According to r2SCAN+rVV10, MnSb3C8N8H20F24 (space group P1) has a V/N of 10.4 Å^3/atom.
At the hybrid DFT (HSE06) level, Li₅Fe₇O₁₂ (space group C2) shows a V/N of 9.0 Å^3/atom.
At the r2SCAN+D4 level, HfTaSe (space group P4/nmm) shows a V/N of 20.2 Å^3/atom.
At the DFT (r2SCAN) level, CsCl-type MgRh (space group Pm-3m) shows a V/N of 14.7 Å^3/atom. As measured, it has a volume of 14.88 Å³/atom (diffraction).
According to DFT (r2SCAN), W31In (space group Fm-3m) has a V/N of 16.0 Å^3/atom.
At the DFT (r2SCAN) level, ScTi₂Sn (space group Cmcm) shows a V/N of 20.5 Å^3/atom.
According to r2SCAN+rVV10, RhNbO₄ (space group I4₁md) has a V/N of 11.1 Å^3/atom.
At the r2SCAN+rVV10 level, SrAg₂Se₂ (space group P-3m1) shows a V/N of 24.4 Å^3/atom.
According to DFT (r2SCAN), GdNiGa₂ (space group Cmmm) has a V/N of 18.1 Å^3/atom.
At the r2SCAN+rVV10 level, CsAuSnSe₃ (space group C2/m) shows a V/N of 33.2 Å^3/atom.
According to r2SCAN+rVV10, MgZr3 (space group Pm-3m) has a V/N of 22.2 Å^3/atom.
According to DFT (r2SCAN), NaZnGe (space group P2₁/c) has a V/N of 20.4 Å^3/atom.
At the DFT (r2SCAN) level, ordered Mg₁.₅Hg₀.₅Rh (space group P-3m1) shows a V/N of 16.1 Å^3/atom.
According to DFT (r2SCAN), BiMg₂VO₆ (space group Cmcm) has a V/N of 13.3 Å^3/atom.
According to DFT (r2SCAN), Sc3MgRu2 (space group P4/mmm) has a V/N of 18.9 Å^3/atom.
According to DFT (r2SCAN), Li₂Ni₂N (space group P4/mmm) has a V/N of 10.6 Å^3/atom.